Calculated properties

We ran our DFT code (r2SCAN) on Mg-doped GaP (10^17.35 cm⁻³) grown at 1000 °C with an anion share of 0.94 and found that its log10 of the holes per cm³ is 17.31, its acceptor level is 0.0392 eV and its supersaturation is -0.405 eV.
We ran r2SCAN+U ΔSCF on LiBaH3 (lithium barium hydride) in Pm-3m, No. 221 and found that its Stokes shift of Eu²⁺ is 0.39 eV and its depth of Eu²⁺'s 5d level below the conduction band is 0.17 eV.
When Ho2NiAu2Sb2 in P-4m2, No. 115 is calculated with DFT (PBEsol), the volume is 21.5 Å³/atom.
We ran our DFT code (LDA) on Si-face 3C-SiC(111) terminated with 2/3 H and 1/3 OH under −1% strain (remark: counted from the hydrogen-terminated face) and found that its added surface stress is 0.0968 N/m.
When H at an interstitial site in HfVCrGa4 in P4/nmm, No. 129 is calculated with r2SCAN meta-GGA, the binding energy of one added H atom is -0.66 eV, the volume that one added H atom takes up is 3.5 Å³ and the change of the cell's net moment with one H atom added is 0.23 μB.
We ran r2SCAN+rVV10 on the (11-20) facet of NaBaHTe in P-6m2, No. 187 and found that its ionization energy is 4.70 eV.
When CuGaO2 doped to 10^20.4 cm⁻³ with magnesium and prepared at a growth temperature of 1100 °C, a copper share of 1 and an anion share of 0.4 is calculated with our DFT code (r2SCAN) (remark: a lower limit), the log10 of the solubility per cm³ is 21.50.
When Sb2Se2S in R-3m, No. 166 is calculated with HSE06 hybrid DFT, the calculated band gap is 0.31 eV. In experiments on Sb2Se2S (alloy, Pnma), the band gap is 1.25 eV (nanostructure, optical absorption).
We ran HSE (33% exact exchange) defect energies in mass action on ZnTe, doped with 10^18.3 cm⁻³ As, grown at 900 °C with anion share 0.25 (remark: in holes, at the solubility limit) and found that its log10 of the doping limit per cm³ is 19.56.
We ran r2SCAN meta-GGA on Ba3Ir2Ga in P6_3/mmc, No. 194 and found that its energy of formation is -0.42 eV/atom.
We ran DFT (PBEsol) on SrAl6 in P4_2/mnm, No. 136 and found that its net moment is 0.00 μB/atom.
When Ba3Mg6Bi5Sb in Pnma, No. 62 is calculated with HSE06 hybrid DFT, the calculated band gap is 1.14 eV.
When Na2MgPb in P63/mmc is calculated with r2SCAN meta-GGA, the energy of formation is -0.25 eV/atom.
We ran HSE06 hybrid DFT on CaMg2F6 in Pnma, No. 62 and found that its net moment is 0.00 μB/atom.
When Gd3O4Br in P4/mmm is calculated with r2SCAN meta-GGA, the energy of formation is -3.42 eV/atom.
We ran r2SCAN+rVV10 on Pb5Cr2V2O16 in C2, No. 5 and found that its energy of formation is -1.91 eV/atom.
We ran DFT (PBE) on Pt2In3 in P-3m1 (compare: mixture) and found that its band gap in PBE is 0.00 eV.
We ran r2SCAN meta-GGA on Rh2Ir2Be3 in I4/mmm, No. 139 and found that its density is 13.16 g/cm³, its energy above competing phases is 7 meV/atom, its cohesive energy is 5.73 eV/atom and its states at Fermi level is 0.55 per eV per atom.
We ran r2SCAN+rVV10 on BaCdO2 in Pnma, No. 62 and found that its density is 7.02 g/cm³, its energy above competing phases is -21 meV/atom and its cohesive energy is 4.43 eV/atom.
We ran r2SCAN meta-GGA on BaSr2TiO5 in P4/mmm and found that its volume is 15.4 Å³/atom.
We ran r2SCAN meta-GGA on Pb2LaF7 in I4, No. 79 and found that its density is 7.28 g/cm³ and its energy above competing phases is 9 meV/atom.
We ran RPBE on the (10-12) facet of SrZnSi in P6_3/mmc, No. 194 and found that its barrier to splitting gaseous NH3 in RPBE is 0.32 eV, its barrier to splitting adsorbed NH3 in RPBE is 0.87 eV, its transition-state energy for splitting NH3 in RPBE is 0.32 eV, its adsorption energy of whole NH3 in RPBE is -0.55 eV and its energy of NH3's fragments side by side in RPBE is -1.28 eV.
When the neutral charge state of OV in 3C-SiC under an applied strain of (+2, +2, −2)% is calculated with ΔSCF r2SCAN with Berry-phase dipoles, the Stark dipole along z is -0.561 D.
When V3B4As in P-6m2 is calculated with r2SCAN meta-GGA, the volume is 9.4 Å³/atom.
We ran r2SCAN meta-GGA on KScO2 in R-3m and found that its density is 3.53 g/cm³, its energy above competing phases is -108 meV/atom and its cohesive energy is 5.66 eV/atom. When it is measured, the density is 3.46 g/cm³ (α-NaFeO2 type, powder).
When Ag11Sb in Cmcm, No. 63 is calculated with r2SCAN meta-GGA, the density is 10.05 g/cm³, the energy above competing phases is 23 meV/atom, the cohesive energy is 2.82 eV/atom and the states at Fermi level is 0.32 per eV per atom.
We ran RPBE on the (010) facet of Mg3IrPd2 in Cmmm, No. 65 and found that its adsorption energy of C by RPBE is 3.50 eV, its adsorption energy of CH3 by RPBE is 0.98 eV and its adsorption energy of C less that of CH3 by RPBE is 2.53 eV.
We ran r2SCAN+rVV10 on YbCuC in C2/m and found that its net moment is 0.00 μB/atom.
When tetragonal BiOBr in P4/nmm is calculated with r2SCAN+rVV10, the net moment is 0.00 μB/atom.
When a wurtzite (2H) BP layer 20 µm thick with a dopant density of 2 × 10^15 cm^-3 is calculated with Quantum ESPRESSO (PBE), the breakdown voltage is 855 V, the peak field at breakdown is 0.828 MV/cm and the field at which electrons ionise 10⁴ times per cm is 1.13 MV/cm.
We ran DFT (PBE) on the (10-10) facet of 1T-lithium titanium disulfide and found that its work function is 4.62 eV.
We ran our DFT code (r2SCAN) on Ta-doped WSe2 (10^20.55 cm⁻³) grown at 1100 °C with an anion share of 0.7 (remark: an upper limit) and found that its log10 of the compensating charge per cm³ is 12.